crystal, symmetry, case, theory, remark, volume [Å³/atom], experiment
cubic perovskite barium metaplumbate, -, -, SevenNet-l3i5 (machine-learned potential), -, 16.5, BaPbO3 (C2/m): volume 15.47 Å³/atom (diffraction)
half-Heusler lithium magnesium nitride, -, -, DFT-LDA, -, 9.9, -
Hf3NbAl2, P-3m1, -, GGA-PBEsol, -, 18.6, -
ZrTa₂Al₄, I4/mmm, -, r²SCAN, -, 17.4, -
Na2BeS2, Ibam, -, r²SCAN, -, 18.3, -
Mg3BN3, P4/mmm, +1.5% biaxial strain in the (001) plane, r²SCAN, -, 10.9, unstrained Mg3BN3 (P63/mmc): volume 12.46 Å³/atom (diffraction)
V₃Mo, Fm3̄m, -, r²SCAN-L, -, 13.9, -
PtAg₅, P6̄2m, -, GGA-PBEsol, -, 16.3, -
Hg2Ge2P3Sb, C2, -, r²SCAN, doubtful, 24.5, -
SiGe, P63/mmc, -, PET-MAD-S 1.6 (machine-learned potential), -, 17.7, -
ZrNbN₂, P4/mmm, -, optB88-vdW, -, 11.5, -
WHfTiO₆, P312, -, PET-OMat-S (machine-learned potential), -, 11.7, -